First-principles data

compound; space group; case; method; remark; result; experiment
V2W3N5; No. 187; -; DFT-r2SCAN; -; electronic density of states near the Fermi level (within about 0.2 eV) 0.372 states/eV per atom; -
In2O; Pn-3m; -; revPBE; -; electronic density of states near the Fermi level (within about 0.2 eV) 0.564 states/eV per atom; -
ThC; No. 225; in the ThN lattice; MS2; -; "electronic density of states near the Fermi level (within about 0.2 eV) 0.566 states/eV per atom; ⟨vF⟩ 5.626 10⁵ m/s"; -
Sr2Cd4TlIn; No. 166; -; DFT-PBE; -; electronic density of states near the Fermi level (within about 0.2 eV) 0.393 states/eV per atom; -
LuNi2B2C; No. 139; (110) in-plane biaxial strain of +1%, no out-of-plane cell relaxation; DFT-r2SCAN; -; "electronic density of states near the Fermi level (within about 0.2 eV) 0.482 states/eV per atom; strain energy per atom 2.846 meV per atom; average in-plane stress (tensile positive) 4.692 GPa"; -
Ga3AsBi2; P3m1; -; revPBE; -; electronic density of states near the Fermi level (within about 0.2 eV) 0.123 states/eV per atom; -
TaSnO4; No. 65; under 3 GPa pressure; r²SCAN+rVV10; -; electronic density of states near the Fermi level (within about 0.2 eV) 0.228 states/eV per atom; -
hexagonal WN; No. 187; under biaxial strain of +3% in the (0001) plane; DFT-r2SCAN; -; "electronic density of states near the Fermi level (within about 0.2 eV) 0.515 states/eV per atom; ⟨vF⟩ 6.846 10⁵ m/s"; -
ZrSnSe4; No. 65; under 3 GPa pressure; DFT-PBEsol; -; electronic density of states near the Fermi level (within about 0.2 eV) 0.174 states/eV per atom; -
epsilon-ZrH2; -; -; DFT-PBEsol; -; "electronic density of states near the Fermi level (within about 0.2 eV) 0.196 states/eV per atom; ⟨vF⟩ 4.595 10⁵ m/s; polycrystalline shear modulus in the Voigt-Reuss-Hill approximation 33.17 GPa; modulus of elasticity (Hill average) 92.28 GPa; elastic stiffness constant C11 240.5 GPa; elastic stiffness constant C12 100.0 GPa"; -
YSbTe4; No. 187; -; PBE+D3(BJ); -; electronic density of states near the Fermi level (within about 0.2 eV) 0.597 states/eV per atom; -
MnAuZn2; No. 123; -; r²SCAN+rVV10; -; "electronic density of states near the Fermi level (within about 0.2 eV) 0.490 states/eV per atom; ⟨vF⟩ 5.500 10⁵ m/s; spin polarisation of the electronic states near the Fermi level -27.64 %; highest spin magnetic moment among all atomic sites 3.325 Bohr magnetons"; -
B2 SiRu; -; (001) in-plane biaxial strain of +1.6%, no out-of-plane cell relaxation; AM05+SOC; -; "electronic density of states near the Fermi level (within about 0.2 eV) 0.122 states/eV per atom; strain energy per atom 13.05 meV per atom; average in-plane stress (tensile positive) 10.38 GPa"; -
AlCu; No. 123; under uniaxial strain of -0.75% in the [110] direction; DFT-PBEsol; -; "electronic density of states near the Fermi level (within about 0.2 eV) 0.329 states/eV per atom; ⟨vF⟩ 9.381 10⁵ m/s; strain energy per atom 0.450 meV per atom; σ_uniaxial (tensile > 0) -1.174 GPa"; -
AuMn; No. 221; -; PW91; not the ground state; "electronic density of states near the Fermi level (within about 0.2 eV) 0.659 states/eV per atom; ⟨vF⟩ 5.629 10⁵ m/s; spin polarisation of the electronic states near the Fermi level -50.08 %; highest spin magnetic moment among all atomic sites 3.832 Bohr magnetons; direction-averaged ωp 6.912 eV; mean ρ0 × λ over crystal directions 8.216 10⁻¹⁶ Ω m²"; AuMn (CsCl type, tetragonally distorted at room temperature, P4/mmm): ordered moment = 4.6 μB (for Mn, extrapolated to 0 K)
SnGe3; No. 115; -; optB88-vdW; -; electronic density of states near the Fermi level (within about 0.2 eV) 0.081 states/eV per atom; -
RuCo3Ge2Si2; Cm; -3% biaxial strain in the (001) plane; DFT-r2SCAN; -; "electronic density of states near the Fermi level (within about 0.2 eV) 0.527 states/eV per atom; strain energy per atom 23.20 meV per atom; average in-plane stress (tensile positive) -9.317 GPa"; -
FeB-type TiSi; Pnma; at 7.5 GPa; DFT-PBEsol; -; electronic density of states near the Fermi level (within about 0.2 eV) 0.279 states/eV per atom; -
AlB2-type ScB2; No. 191; -; rev-vdW-DF2; -; "electronic density of states near the Fermi level (within about 0.2 eV) 0.309 states/eV per atom; ⟨vF⟩ 5.935 10⁵ m/s; polycrystalline shear modulus in the Voigt-Reuss-Hill approximation 196.5 GPa; modulus of elasticity (Hill average) 439.7 GPa; elastic stiffness constant C11 495.5 GPa; elastic stiffness constant C12 46.97 GPa"; Young's modulus = 480 GPa (experiment quoted from Levchenko et al.)
BaFe2ZrO6; No. 123; -; DFT-PBEsol; -; "electronic density of states near the Fermi level (within about 0.2 eV) 0.529 states/eV per atom; spin polarisation of the electronic states near the Fermi level -63.35 %; highest spin magnetic moment among all atomic sites 2.301 Bohr magnetons"; -
NbTi2Si6; No. 21; under uniaxial strain of +0.75% in the [010] direction; DFT-PBEsol; -; electronic density of states near the Fermi level (within about 0.2 eV) 0.310 states/eV per atom; -
CoNi2Si6; No. 71; -; DFT-PBEsol; -; electronic density of states near the Fermi level (within about 0.2 eV) 0.133 states/eV per atom; -
SbBP2; No. 164; -; optB88-vdW; -; electronic density of states near the Fermi level (within about 0.2 eV) 0.273 states/eV per atom; -
PtNiSi2; No. 26; under biaxial strain of +3% in the (100) plane; PW91; -; electronic density of states near the Fermi level (within about 0.2 eV) 0.296 states/eV per atom; -
AgPb3; I4/mmm; -0.75% biaxial strain in the (100) plane; DFT-PBEsol; -; "electronic density of states near the Fermi level (within about 0.2 eV) 0.418 states/eV per atom; ⟨vF⟩ 9.892 10⁵ m/s; strain energy per atom 0.282 meV per atom; average in-plane stress (tensile positive) -0.178 GPa"; -
Pb2PH; No. 156; -; DFT-PBEsol; -; "electronic density of states near the Fermi level (within about 0.2 eV) 0.258 states/eV per atom; ⟨vF⟩ 6.262 10⁵ m/s"; -
TiSi2NbC4; No. 156; under biaxial strain of -1.6% in the (0001) plane; DFT-PBEsol; -; "electronic density of states near the Fermi level (within about 0.2 eV) 0.318 states/eV per atom; strain energy per atom 8.271 meV per atom; average in-plane stress (tensile positive) -7.005 GPa"; -
BaHf3O6; No. 123; -; DFT-PBE; doubtful; electronic density of states near the Fermi level (within about 0.2 eV) 0.529 states/eV per atom; -
TiMoSi2; Pmc21; -; RPBE; -; electronic density of states near the Fermi level (within about 0.2 eV) 0.767 states/eV per atom; -
Pt3Cu; No. 47; under uniaxial strain of -1.2% in the [001] direction; DFT-PBE; -; "electronic density of states near the Fermi level (within about 0.2 eV) 1.352 states/eV per atom; ⟨vF⟩ 2.704 10⁵ m/s; strain energy per atom 1.529 meV per atom"; -
PtPdSi2; Pmn21; -; SCAN; -; electronic density of states near the Fermi level (within about 0.2 eV) 0.219 states/eV per atom; -
PbSiGe2; P3m1; +3% biaxial strain in the (0001) plane, other dimensions held; DFT-PBE; -; electronic density of states near the Fermi level (within about 0.2 eV) 0.170 states/eV per atom; -